Cd6S5Se in P-3m1 by DFT-PBEsol → calculated density 6.269 g/cm^3, nearest-neighbor distance averaged over all atoms 2.712 Å, a 3.846 Å, length of lattice vector c 18.89 Å, ⟨d⟩ from the Cd site to its 6 NNs 2.722 Å
Sr2Ni2Zn5F18 in P-1 by PBE+U → magnetic moment per atom 0.15 Bohr magnetons per atom
La2YLuO6 in #156 by DFT-PBEsol (remark: without LO-TO splitting) → highest Γ-point phonon frequency 545 cm^-1
SrCaNCl in #160, biaxial ε∥ = +1.2%, (0001) plane by DFT-PBE → εzz (z normal to the (0001) plane) -0.628 %
CuZn3Sn2 in #25, biaxial ε∥ = +1.5%, (100) plane by DFT-PBEsol → maximum distance from Cu to its first-shell neighbors 2.880 Å, εzz (z normal to the (100) plane) -0.786 %
Co in Fm-3m by DFT-PBEsol → DOS near EF (about ±0.2 eV) 1.141 states/eV per atom, ⟨vF⟩ 3.790 10⁵ m/s, spin polarization P close to the Fermi level -73.21 %, Voigt–Reuss–Hill shear modulus 115.2 GPa, Young's modulus E in the Hill approximation 297.4 GPa, elastic stiffness constant C11 328.4 GPa [lab value: Young's modulus = 199.7 GPa (β (fcc), 298 K), C11 = 225 GPa (298 K); Co (P63/mmc): shear modulus = 74.82 GPa (polycrystal, 298 K)]
BaCd2P2 in #164 by WC → calculated E_gap 0.60 eV [lab value: band gap = 1.46 eV (powder, photoluminescence)]
Al2B3N5 in C2, -3% biaxial strain in the (001) plane by DFT-PBEsol → volume 7.2 Å³/atom
TiRuO4 in #65, biaxial ε∥ = -3%, (100) plane by DFT-PBE → a 6.614 Å, unit cell dimension b 6.462 Å, length of lattice vector c 2.879 Å, calculated density 5.747 g/cm^3, nearest-neighbor distance averaged over all atoms 1.936 Å, minimum first-shell distance around O 1.930 Å
HfGeO4 in #65 by PET-OMat-S (machine-learned potential) → Voigt–Reuss–Hill shear modulus 106.6 GPa, Young's modulus E in the Hill approximation 272.6 GPa, ν (Hill average) 0.279, longitudinal sound velocity vl (polycrystalline) 6.700 km s⁻¹, aggregate shear-wave velocity VS 3.709 km s⁻¹, Debye temperature ΘD from the average sound velocity 548.9 K
BaSrFeBiO6 in #216, 6 GPa by DFT-HSE06 (remark: not the ground state) → largest local spin magnetic moment μ_spin 3.089 μB
ZrCl4 in #13, -2.4% uniaxial deformation along [100] by PBE+D3(BJ) → maximum distance from Zr to its first-shell neighbors 2.681 Å, mean transverse strain ε_trans 0.859 %
Si in #12 by DFT-PBE → bulk elastic modulus 81 GPa [lab value: Si (Fd-3m): bulk modulus = 98 GPa (isothermal)]
Al2O3 in #148 by CHGNet 0.3.0 (machine-learned potential) → bulk elastic modulus 164 GPa [lab value: Al2O3 (corundum, R-3c): bulk modulus = 251 GPa]
GeSi3O8 in #10 by DFT-PBEsol → reciprocal of the direction-averaged inverse hole effective mass 1.255 mₑ
TlGaS2 in P-6m2 by PBE+D4 (remark: doubtful: the gap is so narrow that the bands may be inverted) → reciprocal of the direction-averaged inverse hole effective mass 0.189 mₑ